Computed values

DFT (r2SCAN) predicts that Fe2CoAlC (iron cobalt aluminum carbide) (space group P4/mmm, #123) (at 3 GPa) has a net moment of 1.03 μB/atom.
DFT (LDA) gives NbPt2S4Se2 (space group C2/m) a density of states within about 0.2 eV of the Fermi level of 0.507 states/eV per atom.
DFT (r2SCAN) gives Ta2WO8 (tantalum tungsten oxide) (space group Cm, #8) a reflectance at 589 nm of 15.37 %, a refractive index at 589 nm of 2.289, an extinction coefficient at 589 nm of 0.026, a refractive index at 193 nm of 1.882 and an extinction coefficient at 193 nm of 1.393.
MS2 gives Pt3Ni3PdSi2 (platinum nickel palladium silicide) (space group I-4m2, #119) (at 6 GPa) a volume of 14.1 Å³/atom.
r2SCAN+rVV10 predicts that SnS2O8 (space group C2/m) (at 3 GPa) has a computed band gap of 3.63 eV.
MACE-MPA-0 (machine-learned potential) gives CoNiAs (cobalt nickel arsenide) (space group Pnma, #62) a shear modulus (Hill average) of 34.80 GPa, a Young's modulus (Hill average) of 98.12 GPa, an energy relative to the P-62m structure of -41.06 meV/atom, a Poisson's ratio (Hill average) of 0.410, a longitudinal speed of sound in a polycrystal of 5.133 km/s and a transverse speed of sound in a polycrystal of 2.007 km/s.
MACE-MPA-0 (machine-learned potential) predicts that BaAu3Ga (space group I4mm) has a shear modulus (Hill average) of 14.84 GPa, a Young's modulus (Hill average) of 40.93 GPa, an elastic constant C11 of 86.43 GPa, an elastic constant C12 of 26.80 GPa, an elastic constant C13 of 51.32 GPa and an elastic constant C33 of 79.25 GPa.
r2SCAN+rVV10 predicts that Ca3Ag2Sn2P4 (space group P-3m1) has a density of states within about 0.4 eV of the Fermi level of 0.134 states/eV per atom.
BEEF-vdW predicts that Cd5SnS5Te (space group P3m1, #156) has an energy of formation of -0.44 eV/atom.
PET-OMAD-S (machine-learned potential) gives Ag4PbGeS6 (space group Cm, #8) (at 8 GPa) a volume of 17.7 Å³/atom.
MACE-MPA-0+D3(BJ) (machine-learned potential) predicts that K2BaCd2Te4 (potassium barium cadmium telluride) (space group C2/m, #12) (remark: without LO-TO splitting) has a top optical phonon of 152 cm-1.
DFT (LDA) gives CS14 (space group R-3m, #166) (at 1 GPa) a hole mass (harmonic mean over directions) of 2.647 m_e.
DFT (r2SCAN) predicts that the Pt-Co-Cu-Bi compound Pt5CoCu4Bi2 (space group Cm, #8) has a net moment of 0.19 μB/atom.
DFT-PBEsol gives Hg3BiI3 (mercury bismuth iodide) (space group Pm, #6) (remark: without LO-TO splitting) a top optical phonon of 155 cm-1.
DFT (r2SCAN) gives InCrO2 (space group C2/m) (+1.5% biaxial strain in the (010) plane, other dimensions held) a net moment of 0.00 μB/atom.
DFT (LDA) predicts that cinnabar-type HgSe (space group P3_221, #154) (at 0.5 GPa) has a lowest optical phonon at the zone centre (negative if imaginary) of 29.97 cm⁻¹.
PBEsol+D3(BJ) gives gamma-Si3N4 (space group Fd-3m) (+3% biaxial strain in the (111) plane, other dimensions held) a computed smallest direct gap of 2.699 eV. In the lab, unstrained Si3N4 (Fd-3m) shows a band gap of 5.05 eV.
DFT-PBEsol gives MnFe5CoNi (space group Immm) (+3% biaxial strain in the (001) plane) a volume of 11.2 Å³/atom.
PET-MAD-S 1.6 (machine-learned potential) predicts that RbLiPb2S3 (space group Cm) (remark: doubtful: it relaxed to a cell whose proportions differ from the given one's by over 8%) has a volume of 30.3 Å³/atom.
MACE-MPA-0 (machine-learned potential) gives the Ru-Pt-Ag-Ir compound RuPt2AgIr4 (space group R-3m, #166) a lowest optical phonon at the zone centre (negative if imaginary) of -61.55 cm⁻¹.
MS-PBEl predicts that the Sr-Au-Al compound SrAu3Al2 (space group P6/mmm, #191) (remark: doubtful) has a density of states within about 0.2 eV of the Fermi level of 0.346 states/eV per atom.
DFT-PBEsol predicts that Gd2S3-type Sc2O3 (space group Pnma, #62) has a volume of 10.2 Å³/atom. When Sc2O3 (Ia-3) is measured, the volume is 11.92 Å³/atom (diffraction).
DFT-PBEsol predicts that Hg3Zn3Se5Te (space group P3m1, #156) has a lowest optical phonon at the zone centre (negative if imaginary) of 18.24 cm⁻¹.
PET-MAD-S 1.6 (machine-learned potential) predicts that Ti2NbCu6 (space group P6/mmm) (remark: without LO-TO splitting) has a top optical phonon of 270 cm-1.